We ran r²SCAN+D3(BJ) on ZrCl4 [P2/c] and found that its calculated VBM–CBM gap is 4.0 eV.
Measurements on O5Ta2 (Pmmm) find a volume of 12.73 Å³/atom (diffraction). When O5Ta2 [#55] is calculated with GGA-PBE, the average volume per atom is 18 Å^3/atom.
When NbO6Sr2Zr [#25] is calculated with vdW-DF-C09 (remark: doubtful: it includes the strain energy of another functional's geometry), the formation enthalpy is -3.4 eV per atom.
We ran GGA-PBE on In2Ga2PSbAs2 [C2] (at 4 GPa) (remark: doubtful: the gap is so narrow that the bands may be inverted) and found that its directionally averaged hole effective mass (harmonic mean) is 0.043 m_0.